NaBaTaTcO6 (F-43m) / HSE06 / E (HSE06): 293 GPa / G_HSE06: 117 GPa / incompressibility: 198 GPa
Ba2MnSi2O7I (P4bm) / HSE06 / E (HSE06): 119 GPa / modulus of rigidity (G): 46.4 GPa / bulk modulus calculated with the HSE06 hybrid functional: 93 GPa / Poisson ratio ν of the polycrystalline aggregate: 0.287
ZrTa2O6 (P21/c) / HSE06 / E (HSE06): 242 GPa / G_HSE06: 92 GPa / incompressibility: 218 GPa
BaV13O18 (R-3) / HSE06 / E (HSE06): 206 GPa / G_HSE06: 80 GPa / incompressibility: 156 GPa
AgPN2 (I-42d) / HSE06 / E (HSE06): 243 GPa / modulus of rigidity (G): 93.8 GPa / incompressibility: 196 GPa
Na3Ni(AsO4)(CO3) (P21/m) / HSE06 / E (HSE06): 73 GPa / G_HSE06: 28 GPa / bulk modulus calculated with the HSE06 hybrid functional: 65 GPa / specific modulus of elasticity: 21.2 GPa cm³/g
BeMnAl2O6 (P21/c) / HSE06 / E (HSE06): 385 GPa / G_HSE06: 157 GPa / bulk modulus calculated with the HSE06 hybrid functional: 237 GPa / specific modulus of elasticity: 91.4 GPa cm³/g
Ra2ThO4 (Pbca) / HSE06 / E (HSE06): 88 GPa / modulus of rigidity (G): 33 GPa / incompressibility: 88 GPa / minimum single-crystal shear modulus G_min: 23.3 GPa / amorphous-limit thermal conductivity: 0.58 W/m·K
NaMn3AlO8 (R-3m) / HSE06 / E (HSE06): 108 GPa / G_HSE06: 44 GPa / bulk modulus calculated with the HSE06 hybrid functional: 68 GPa / specific modulus of elasticity: 30.2 GPa cm³/g
MgTiO2 (P-1) / HSE06 / E (HSE06): 301 GPa / G_HSE06: 127 GPa / incompressibility: 161 GPa
spinel-type BeP2N4 / HSE06 / E (HSE06): 647 GPa / modulus of rigidity (G): 282.5 GPa / incompressibility: 304 GPa
Mg3VO4 (P2/m) / HSE06 / E (HSE06): 302 GPa / G_HSE06: 125 GPa / bulk modulus calculated with the HSE06 hybrid functional: 172 GPa / specific modulus of elasticity: 73.2 GPa cm³/g
Ge2SiO6 (I-42d) / HSE06 / E (HSE06): 55 GPa / modulus of rigidity (G): 23.4 GPa / bulk modulus calculated with the HSE06 hybrid functional: 29 GPa
quartz-type BPO4 / HSE06 / E (HSE06): 199 GPa / G_HSE06: 89 GPa / bulk modulus calculated with the HSE06 hybrid functional: 89 GPa / specific modulus of elasticity: 66.2 GPa cm³/g [measured: BPO4 (I-4): bulk modulus 56 GPa (powder, high-pressure X-ray diffraction)]
Al2V2BO8 (P21) / HSE06 / E (HSE06): 308 GPa / G_HSE06: 121 GPa / incompressibility: 226 GPa
ZrNb2O6 (P21/c) / HSE06 / E (HSE06): 269 GPa / G_HSE06: 102 GPa / incompressibility: 237 GPa
BiPaNpO6 (P3m1) / HSE06 / E (HSE06): 195 GPa / G_HSE06: 74 GPa / bulk modulus calculated with the HSE06 hybrid functional: 190 GPa / acoustic impedance Z: 55.0 MRayl
B3P3N8 (P-4) / HSE06 / E (HSE06): 503 GPa / modulus of rigidity (G): 211.6 GPa / incompressibility: 268 GPa
Ra2HfO4 (P21/c) / HSE06 / E (HSE06): 59 GPa / modulus of rigidity (G): 22 GPa / incompressibility: 53 GPa / minimum single-crystal shear modulus G_min: 10.8 GPa / amorphous-limit thermal conductivity: 0.49 W/m·K
Zr9VO20 (P1) / HSE06 / E (HSE06): 174 GPa / G_HSE06: 66 GPa / incompressibility: 153 GPa
SrLa2Al2VO9 (I4/mmm) / HSE06 / E (HSE06): 327 GPa / G_HSE06: 132 GPa / incompressibility: 206 GPa
LiMn3AlO8 (R-3m) / HSE06 / E (HSE06): 220 GPa / G_HSE06: 90 GPa / bulk modulus calculated with the HSE06 hybrid functional: 132 GPa / specific modulus of elasticity: 52.3 GPa cm³/g
fresnoite (Ba2TiSi2O8) / HSE06 / E (HSE06): 98 GPa / modulus of rigidity (G): 37.2 GPa / bulk modulus calculated with the HSE06 hybrid functional: 88 GPa / Poisson ratio ν of the polycrystalline aggregate: 0.316 [measured: shear modulus 42.1 GPa (fresnoite, single crystal, 298 K, isotropic average), bulk modulus 56.9 GPa (fresnoite, single crystal, 298 K, adiabatic)]